First-principles data

When AgAl4CoRu3 (No. 42) is calculated with DFT (PBEsol), the volume is 13.6 Å³/atom.
When BaPb2Zn (No. 139) is calculated with MACE-MPA-0 (machine-learned potential), the volume is 31.2 Å³/atom.
We ran rVV10 on CSe2 (No. 205) (at 1 GPa) and found that its volume is 26.7 Å³/atom.
We ran rSCAN on CrB-type BNb (No. 63) (+0.75% biaxial strain in the (001) plane) and found that its volume is 11.5 Å³/atom. When unstrained BNb (Cmcm) is measured, the volume is 11.39 Å³/atom (diffraction).
We ran MACE-MPA-0 (machine-learned potential) on hexagonal InNi3 and found that its volume is 13.0 Å³/atom.
We ran rMS-RPBEl on GePtTi (No. 129) and found that its volume is 18.4 Å³/atom.
We ran DFT (PBEsol) on Ba2S3Zn (No. 62) (+1.6% biaxial strain in the (001) plane) and found that its volume is 26.2 Å³/atom. In experiments on unstrained Ba2S3Zn (Pnma), the volume is 26.74 Å³/atom (diffraction).
When BiBrSe (No. 11) is calculated with PET-MAD-S 1.6+D3(BJ) (machine-learned potential), the volume is 31.8 Å³/atom.